Computed values

ordered Ba$_{0.5}$Sr$_{0.5}$TiO$_3$ [P4/mmm], -1% uniaxial deformation along [001] | r2SCAN+D3(BJ) | mean electron mass 0.61 m_e
LaPdGa$_2$ [Cmmm], uniaxially strained by -3% along [001], zero transverse strain | MACE-MPA-0 (machine-learned potential) | energy relative to the unstrained cell 5.623 meV/atom | uniaxial stress, positive in tension -2.783 GPa
La$_2$Au$_2$SnAs [P$\bar{6}$m2], biaxially strained by -1% in the (0001) plane | GGA-PBE | lattice constant a 4.624 Å | lattice constant c 8.260 Å | density 9.396 g/cm³ | mean distance to the nearest neighbour 2.895 Å | shortest distance from As to its first shell of neighbours 2.670 Å | longest distance from As to its first shell of neighbours 2.670 Å
ordered In$_{0.5}$Al$_{0.5}$P$_{0.5}$Sb$_{0.5}$ [Pmm2], -2% uniaxial deformation along [001] | GW (G0W0 from LDA) | calculated band gap 0.59 eV
TlGa2AlP4 [Pm] | PET-OMat-S (machine-learned potential) | energy of formation -0.28 eV/atom
beta-stannous selenide [Cmcm] | rev-vdW-DF2 | lattice constant a 4.265 Å | lattice constant b 11.76 Å | lattice constant c 4.272 Å | density 6.128 g/cm³ | mean distance to the nearest neighbour 2.742 Å | shortest distance from Se to its first shell of neighbours 2.742 Å; vs experiment: SnSe (Pnma): density 6.17 g/cm³ (273 K)
InBN$_2$ [P3m1] | HSE06@PBE | calculated smallest direct gap 1.282 eV
SiGe$_5$ [I$\bar{4}$m2], under 3 GPa | DFT-LDA | volume 20.7 Å³/atom
LiPd [P$\bar{6}$m2], biaxially strained by +3% in the (10$\bar{1}$0) plane | GGA-PBEsol (remark: doubtful) | lattice constant c 4.267 Å; vs experiment: unstrained LiPd (P-6m2): a = 2.767, c = 4.149 Å (diffraction)
Ag$_3$Cu$_3$Sn$_2$ [Pm] | RPBE | energy of formation 0.08 eV/atom
HfSnS$_2$Se$_2$, nanosheet | GGA-PBEsol (remark: doubtful) | work function 5.82 eV
Pd$_4$GeV [P$\bar{6}$m2] | GGA-PBEsol | density 10.51 g/cm³ | mean distance to the nearest neighbour 2.542 Å | lattice constant a 4.314 Å | lattice constant c 5.383 Å | mean distance from the V site to its 3 nearest neighbours 2.491 Å
ZrCo3Si4 [Pmm2] | PET-OMat-S (machine-learned potential) | energy of formation -0.38 eV/atom
hafnium oxysulfide (HfOS) [P$\bar{4}$m2] | PET-OMAD-S+D3(BJ) (machine-learned potential) (remark: doubtful: it relaxed to a cell whose proportions differ from the given one's by over 8%) | volume 17.6 Å³/atom
ordered Sc$_{0.25}$Ga$_{0.5}$Al$_{0.25}$N [P$\bar{4}$2m] | GGA-PBEsol | mean electron mass 0.27 m_e
Fe$_2$RuNiB$_2$ [Fmm2] | PET-OMat-S (machine-learned potential) (remark: without LO-TO splitting) | top optical phonon 509 cm-1
W3MoO12 [P4] | GGA-PBE (remark: doubtful) | hole mass (harmonic mean over directions) 2.628 m_e
Cr$_4$OTe$_3$Cl$_4$ [Pmm2] | r²SCAN (remark: doubtful: it includes the strain energy of another functional's geometry) | energy of formation -0.94 eV/atom
BaPb$_2$As$_2$O$_8$ [P1], biaxially strained by +1% in the (010) plane | SevenNet-l3i5 (machine-learned potential) | energy relative to the unstrained cell 0.809 meV/atom | mean in-plane stress, positive in tension 0.776 GPa
Ga$_2$O$_2$Se [I4/mmm] | GGA-PBEsol | density of states within about 0.2 eV of the Fermi level 0.178 states/eV per atom
high quartz (silicon(IV) oxide), -0.5% uniaxial deformation along [0001] | GGA-PBE | volume 14.0 Å³/atom; vs experiment: unstrained SiO2 (P6222): volume 13.23 Å³/atom (diffraction)
carborundum (SiC) [P6$_3$/mmc] | r²SCAN (remark: doubtful: it includes the strain energy of another functional's geometry) | energy of formation 0.50 eV/atom; vs experiment: SiC (phase not stated): formation enthalpy -0.338 eV/atom (298 K, marked uncertain)
cubic perovskite barium metastannate | AM05 | Poisson's ratio (Hill average) 0.208 | longitudinal speed of sound in a polycrystal 6.071 km/s | transverse speed of sound in a polycrystal 3.684 km/s | elastic Debye temperature 498.1 K; vs experiment: Poisson's ratio 0.22 (cubic, ceramic, 298 K, about 95% dense, derived from measured E and G), longitudinal speed of sound 6373 m/s (cubic, ceramic, about 95% dense, ultrasonic pulse-echo), transverse speed of sound 3.81 km/s (at 95% of the theoretical density, at room temperature, by ultrasonic pulse-echo, on a sintered polycrystal), Debye temperature 522 K (cubic, ceramic, from elastic constants)
Ni$_2$InSb [Immm], under 6 GPa | GGA-PBE (remark: without LO-TO splitting) | top optical phonon 159 cm-1